First-principles data

compound	space group	system	functional	remark	result	expt.
ZrVWC$_{2}$	R3m	-	GGA-PBEsol	-	D(E) averaged from about 0.2 eV below to about 0.2 eV above E$_{F}$ 0.335 states/eV per atom	-
PtPdSi(1 0 0)	I$\bar{4}$m2	10.1 Å film	GGA-PBEsol	-	vacuum work function 5.13 eV	-
CaBeTiPb2	P4/nmm	(100) surface, 9.0 Å film	r²SCAN	doubtful: it includes the strain energy of another functional's geometry	surface energy σ 0.77 J/m^2	-
ordered In$_{1.5}$Al$_{0.5}$O$_{3}$	R3	neutral In vacancy (V$_{In}$) (site 3 of 3), 40-atom cell, from the pure elements	GGA-PBE	-	energy of formation 7.81 eV	-
alpha-PbO$_{2}$(1 0 0)	Pbcn	10.1 Å film	GGA-PBEsol	-	avg. NN distance r$_{NN}$ 2.121 angstrom; film thickness t from the outermost nuclear positions 9.842 angstrom; smallest interatomic separation 2.081 angstrom	-
PdPtS$_{2}$	Pmm2	substitutional Bi impurity at the Pt site (Bi$_{Pt}$) (site 2 of 2), 1 in 8	GGA-PBE	-	computed HOMO-LUMO gap 0.000 eV	-
polar orthorhombic ZrO$_{2}$	-	-	DFT-LDA	doubtful: it includes the strain energy of another functional's geometry	heat of formation -3.87 eV per atom	ZrO2 (monoclinic, P21/c): formation enthalpy = -1100 kJ/mol (298 K)
C15 LuFe2	Fd-3m	-	GGA-PBE	-	D(E) averaged from about 0.4 eV below to about 0.4 eV above E$_{F}$ 0.938 states/eV per atom; spin polarization around the Fermi energy -9.77 %; max. atomic spin moment m$_{s}$ 1.804 μB	ordered moment = 1.67 μB (for Fe, polarized neutron scattering)
ordered Na$_{0.5}$K$_{0.5}$Cl	R$\bar{3}$m	-	DFT-LDA	-	computed direct band gap 4.540 eV	-
rock-salt NaF	Fm-3m	(001) surface, 6.9 Å film	GGA-PBEsol	-	computed band gap 5.71 eV	bulk NaF (Fm-3m): band gap = 11.5 eV (approximate value)
Cu$_{3}$In$_{2}$AlO$_{6}$(1 0 0)	C2/m	21.1 Å film	MACE-MPA-0 (machine-learned potential)	-	surface energy σ 1.59 J/m^2	-
Ba3NBi	P63/mmc	-	r²SCAN	doubtful	average ε$_{∞}$ 9.652; static refractive index n(0) averaged over directions 3.107	-